## BS$_2$ (P2$_1$/c), substitutional Te impurity at the S site (site 2 of 4), Te doping level: 3.12%
optB88-vdW results
calculated largest spacing between adjacent energy levels near the Fermi level: 1.955 eV
calculated energy separation between the highest filled and lowest empty states: 1.955 eV

## CuCNS (P6$_3$mc), substitutional Re impurity at the Cu site, sublattice concentration 1/8
DD-r2SCANH results
calculated largest spacing between adjacent energy levels near the Fermi level: 2.247 eV
calculated energy separation between the highest filled and lowest empty states: 2.247 eV
experimental value: undoped CuCNS (P63mc): band gap = 3.6 eV

## TiBaO$_3$ (C222$_1$), substitutional Mo impurity at the Ti site (site 1 of 2), sublattice concentration 1/6
r²SCAN results
calculated largest spacing between adjacent energy levels near the Fermi level: 1.312 eV
calculated energy separation between the highest filled and lowest empty states: 0.000 eV
experimental value: undoped TiBaO3 (perovskite, P4mm): band gap = 3.3 eV (approximate)

## HfK$_2$TeO$_6$ (Fm$\bar{3}$m)
HLE16 results
calculated largest spacing between adjacent energy levels near the Fermi level: 1.999 eV
calculated energy separation between the highest filled and lowest empty states: 1.999 eV

## Zn$_4$Mg$_3$O$_7$ (C2/m), neutral Zn vacancy (site 1 of 2), 42-atom supercell
HSE06 results
calculated largest spacing between adjacent energy levels near the Fermi level: 3.638 eV
calculated energy separation between the highest filled and lowest empty states: 0.304 eV
total spin magnetic moment of the cell: 2 μB
largest on-site spin moment: 0.369 μB

## Sr3CuPtO6 (C2/c), Nb substituting for Pt, 1 in 4
HSE06 results
remark: not the ground state; doubtful
calculated largest spacing between adjacent energy levels near the Fermi level: 1.852 eV

## AlLa$_3$O$_6$ (Cmc2$_1$)
GW (G0W0 from HSE06) results
calculated largest spacing between adjacent energy levels near the Fermi level: 6.550 eV
calculated energy separation between the highest filled and lowest empty states: 6.550 eV

## GeSe2 (I-42d), Bi substituting for Ge, 1 in 16
PBEsol+D3 results
remark: doubtful: the moment doesn't fit the electron count, so bands are partly filled on this k-mesh
calculated largest spacing between adjacent energy levels near the Fermi level: 0.988 eV
calculated energy separation between the highest filled and lowest empty states: 0.000 eV
experimental value: undoped GeSe2 (amorphous): optical gap = 2.2 eV (optical absorption)

## La2NiO4 (Cmce), Sc substituting for La, 25% Sc
HISS results
calculated largest spacing between adjacent energy levels near the Fermi level: 4.093 eV
calculated energy separation between the highest filled and lowest empty states: 4.093 eV
total spin magnetic moment of the cell: 4 μB
largest on-site spin moment: 1.752 μB
experimental value: undoped La2NiO4 (Cmce): optical gap = 4.0 eV (for charge-transfer excitations, at an unstated temperature)

## 2H-CuGaO2 (P63/mmc)
HSE06 results
calculated largest spacing between adjacent energy levels near the Fermi level: 2.443 eV
calculated energy separation between the highest filled and lowest empty states: 2.443 eV
experimental value: CuGaO2 (delafossite): optical gap = 3.6 eV (direct absorption edge)

## VAlO$_4$ (Pnc2), neutral antisite Al on the vanadium sublattice, 24-atom supercell
LDA+U results
remark: doubtful
calculated largest spacing between adjacent energy levels near the Fermi level: 1.671 eV

## Al$_2$Fe$_3$Si$_3$ (P$\bar{1}$), substitutional Hg impurity at the Al site (15-fold site), sublattice concentration 1/8
mTASK results
calculated largest spacing between adjacent energy levels near the Fermi level: 0.251 eV
calculated energy separation between the highest filled and lowest empty states: 0.000 eV
experimental value: undoped Al2Fe3Si3 (P-1): band gap = 0.18 eV (polycrystal, Arrhenius plot of resistivity)